crystal, symmetry, case, method, remark, result, experimental value
cubic In4SnSe4, "Pa-3, cubic", F at an interstitial site, "r²SCAN, against HSE06's band edges", -, "donor ionization energy ΔED from the conduction band edge 0.16 eV; acceptor charge transition level referenced to the VBM 1.46 eV; min(ET − EV, EC − ET) for the deepest defect level 0.16 eV", -
orthorhombic Mg2HgS3, "Fdd2, orthorhombic", -, hybrid DFT (HSE06), -, calculated VBM–CBM gap 2.75 eV, -
cubic Eu2Ru2O7, "Fd-3m, cubic", -, DFT (r2SCAN), -, shear modulus G 85 GPa; modulus of elasticity 221 GPa, -
Gd7Sc8RuO16, Pm, -, DFT (r2SCAN), the magnetic order is undecided, net magnetic moment μ 0.01 Bohr magnetons per atom, -
monoclinic La2MgPdO6, "P21/c, monoclinic", -, hybrid DFT (HSE06), -, volume per atom 12.2 Å^3/atom, -
monoclinic gallium tantalate, "C2/m, monoclinic", -, hybrid DFT (HSE06), -, calculated VBM–CBM gap 5.80 eV, "GaTaO4 (P2/c): band gap = 4.61 eV (powder, diffuse reflectance)"
tetragonal TaMoN, "P4/nmm, tetragonal", "(001)-oriented surface, slab: large", RPBE, -, energy of hydrogen adsorption with the revised Perdew–Burke–Ernzerhof (RPBE) functional -0.28 eV; DFT-RPBE OH adsorption energy -0.87 eV; DFT-RPBE adsorption energy of atomic hydrogen minus that of OH 0.59 eV, -
rhombohedral BiGaTe2, "R-3m, rhombohedral", -, r²SCAN+rVV10, -, crystal elongation from the Wulff construction 1; flatness of the equilibrium crystal shape 1.16; fraction of the Wulff shape covered by the predominant {hkl} family 24 %; surface energy weighted by Wulff facet area fractions 0.405 J/m²; formation energy of a 5 nm nanoparticle -0.114 eV/atom; degree of sphericity of the equilibrium crystal habit 0.94, -